Simulation summary

According to DFT (PBE), hexagonal Laves phase Co3GeMn2 [P63/mmc] has a largest spin moment on one atom of 3.500 μB.
According to DFT (r2SCAN), InBr (indium(I) bromide) [Cmcm] (remark: without LO-TO splitting) has a top optical phonon of 96 cm⁻¹.
According to DFT (PBEsol), KH (potassium hydride) [Fm-3m] has a hole mass (harmonic mean over directions) of 1.076 m_e.
At the DFT (r2SCAN) level, KSbO3 (potassium metaantimonate) [R-3] shows a volume of 15 Å³ per atom. In experiments on KSbO3 (R-3), the volume is 15.11 Å³/atom (diffraction).
According to TPSS, ordered CuAl0.5Ga0.5O2 [P-3m1] ((0001) biaxial strain, ε∥ = -3%, ε⊥ = 0) (remark: doubtful) has a hole mass (harmonic mean over directions) of 1.881 m_e.
According to PET-OMat-S+D3(BJ) (machine-learned potential), CdHgTe2 [P3m1] (+2% biaxial strain in the (0001) plane, other dimensions held) has an energy relative to the unstrained cell of 7.822 meV/atom and a mean in-plane stress, positive in tension of 1.656 GPa.
According to DFT (PBEsol), B1 lithium chloride (+3% isotropic strain within the (110) plane) has a static permittivity of 15. Measurements on unstrained LiCl (NaCl type, Fm-3m) find a static permittivity of 11.05.
According to DFT (r2SCAN), δ′-niobium mononitride [P63/mmc] (+1% isotropic strain within the (0001) plane) has a lattice constant a of 2.999 Å, a lattice constant c of 5.554 Å, a density of 8.208 g/cm³, a mean distance to the nearest neighbour of 2.219 Å, a shortest distance from N to its first shell of neighbours of 2.219 Å and a longest distance from N to its first shell of neighbours of 2.219 Å. Measurements on unstrained NbN (hexagonal) find a density of 8.4 g/cm³. Measurements on unstrained NbN (δ', anti-NiAs type, P63/mmc) find a = 2.968, c = 5.549 Å (298 K).
At the GW (G0W0 from LDA) level, NaCl-type lithium bromide shows a calculated band gap of 7.2 eV. When it is measured, the band gap is 7.6 eV.
At the HSE06@PBE level, ordered Sn0.125Si0.875C [Pm] (-1.5% isotropic strain within the (001) plane) shows a calculated smallest direct gap of 2.361 eV.
According to DFT (LDA), C3MoNbW [P3m1] has a calculated band gap of 0.0 eV.
At the DFT (LDA) level, ordered Sn0.25Si0.75O2 [R3m] shows a lattice constant a of 5.410 Å, a lattice constant c of 27.32 Å, a density of 2.380 g/cm³, a mean distance to the nearest neighbour of 1.626 Å, a shortest distance from O to its first shell of neighbours of 1.581 Å and a longest distance from O to its first shell of neighbours of 1.636 Å.
According to DFT (PBE), a sheet of WMoS4 (-0.75% biaxial strain in its plane) has an electron affinity of 4.0 eV.
According to PBE+D3(BJ), ordered MoS1.5Se0.5 [P21/m] (+1.5% [010] uniaxial strain, lateral dimensions fixed) has a hole mass (harmonic mean over directions) of 0.763 m_e, an energy relative to the unstrained cell of 2.393 meV/atom and a uniaxial stress, positive in tension of 3.075 GPa.
According to DFT (PBEsol), nitratine (NaNO3) [R-3c] (-2.4% biaxial strain in the (0001) plane) has a volume of 12 Å³ per atom. When unstrained NaNO3 (R-3c) is measured, the volume is 12.28 Å³/atom (diffraction).
At the DFT (PBEsol) level, NaCl-type copper(II) oxide (under 4 GPa) (remark: without LO-TO splitting) shows a top optical phonon of 394 cm⁻¹. Experiment gives CuO (monoclinic tenorite, C2/c) at ambient pressure a highest zone-centre phonon of 633.5 cm⁻¹ (powder, in situ Raman).
According to DFT (PBE), Fe2H2SnTi [Amm2] has an energy of formation of 0.1 eV per atom.
At the HSE06@PBE level, ordered LiTa0.5Nb0.5O3 [R3] (+2.4% strain applied along the [0001] axis) shows a calculated band gap of 5.4 eV.
At the DFT (PBE) level, Sr2VSi3 [Fddd] shows a lattice constant a of 8.536 Å, a lattice constant b of 14.79 Å and a lattice constant c of 18.69 Å.
At the DFT (LDA) level, CaCu5-type lanthanum pentanickel shows a net moment of 0.0 μB per atom.
At the DFT (PBEsol) level, Ba2H3NO6 [P-62m] (+3.6% isotropic strain within the (0001) plane) shows a lowest optical phonon at the zone centre (negative if imaginary) of -35.81 cm⁻¹, a mean electronic relative permittivity of 2.895, a long-wavelength refractive index (mean over directions) of 1.701 and a birefringence (extraordinary less ordinary index) of -0.054. In experiments on unstrained Ba2H3NO6 (P-62m), the size of the birefringence is 0.08 (at 589.6 nm, retardation in a polarizing microscope).
At the PW91 level, C3Si5 [C2/c] shows a hole mass (harmonic mean over directions) of 0.419 m_e.
According to PBEsol+D3(BJ), Ag2Se (silver(I) selenide) [Pn-3m] has a volume of 28 Å³ per atom. In experiments on Ag2Se (P212121), the volume is 19.86 Å³/atom (290 K, diffraction).
At the DFT (PBEsol) level, rutile tungsten dioxide (-1.2% isotropic strain within the (001) plane) shows an energy relative to the unstrained cell of 7.212 meV/atom and a mean in-plane stress, positive in tension of -8.462 GPa.
According to DFT (r2SCAN), W2Pt [Fm-3m] (on the lattice of W2Ni) has a density of states within about 0.2 eV of the Fermi level of 0.876 states/eV per atom and a mean Fermi velocity of 5.617 10⁵ m/s.
According to DFT (r2SCAN), N3TiW2 [P-6m2] has a volume of 10 Å³ per atom.
According to DFT (PBE), Ge4Ni3Pd [Pm] (-1.6% strain applied along the [100] axis) has a lattice constant a of 5.418 Å, a lattice constant b of 3.545 Å, a lattice constant c of 6.004 Å, a density of 8.251 g/cm³, a mean distance to the nearest neighbour of 2.392 Å and a shortest distance from Ni to its first shell of neighbours of 2.327 Å.
According to MACE-MPA-0 (machine-learned potential), PtCdS2 [P4/mmm] (remark: without LO-TO splitting) has a top optical phonon of 279 cm⁻¹.
At the SevenNet-0 (machine-learned potential) level, Ge2NiPt7Si6 [Pm] (+0.8% strain applied along the [100] axis) shows an energy relative to the unstrained cell of 0.227 meV/atom and a uniaxial stress, positive in tension of 0.610 GPa.
At the DFT (PBE) level, LiPbSn [P63/mmc] (remark: doubtful) shows a density of states within about 0.2 eV of the Fermi level of 0.456 states/eV per atom.
At the DFT (PBEsol) level, Ge2SnTe3 [P4/mmm] (under 4 GPa) shows a volume of 26 Å³ per atom.
At the PET-OMat-S (machine-learned potential) level, BiN2Sc [C2/m] shows a lowest optical phonon at the zone centre (negative if imaginary) of 44.23 cm⁻¹.